tetragonal NbRu5NiAl5 (I-4m2, No. 119); DFT (PBEsol); calculated bandgap energy 0.0 eV
orthorhombic CoPd4In (Cmmm, No. 65); r2SCAN+rVV10; calculated bandgap energy 0.0 eV
orthorhombic Nb2PtPd3 (Pmm2, No. 25); r2SCAN-L; calculated bandgap energy 0.0 eV
cubic Cd3GeO (Pm-3m, No. 221); hybrid DFT (HSE06); calculated bandgap energy 0.0 eV
rhombohedral MgSc2SiO6 (R-3, No. 148); evGW0@r2SCAN; calculated bandgap energy 7.7 eV
monoclinic Cd4Sn2S3Se3 (Cm, No. 8), lattice fixed to that of Pb4Sn2S3Se3; BLYP (remark: doubtful: the cells may differ in a second way, such as a distortion that only some of them made, so their differences needn't come from the stated change); calculated bandgap energy 0.7 eV
rhombohedral RbI (R3m, No. 160); HISS; calculated bandgap energy 5.0 eV; vs observed: RbI (rocksalt, Fm-3m): band gap 6.1 eV
rhombohedral Sc2InS (R-3m, No. 166), -1.5% axial strain in the [1-100] direction; WC; calculated bandgap energy 0.0 eV
TaMo (Pm-3m), on the lattice of MoW; GW (G0W0 from PBEsol); calculated bandgap energy 0.0 eV
hexagonal N (P6_3/mmc, No. 194), biaxial ε∥ = +1%, (0001) plane; DD-r2SCANH; calculated bandgap energy 14.6 eV; vs observed: N2 (Pa-3): optical gap 8.5 eV (film, 6 K, VUV absorption)
orthorhombic Ba2Ru4As3P (Amm2, No. 38); LAK; calculated bandgap energy 0.0 eV
ε-FeSi (P2_13, No. 198), +3% axial strain in the [110] direction; DFT (r2SCAN); calculated bandgap energy 0.3 eV; vs observed: unstrained FeSi (B20, P213): band gap 0.05 eV (at low temperature, approximate)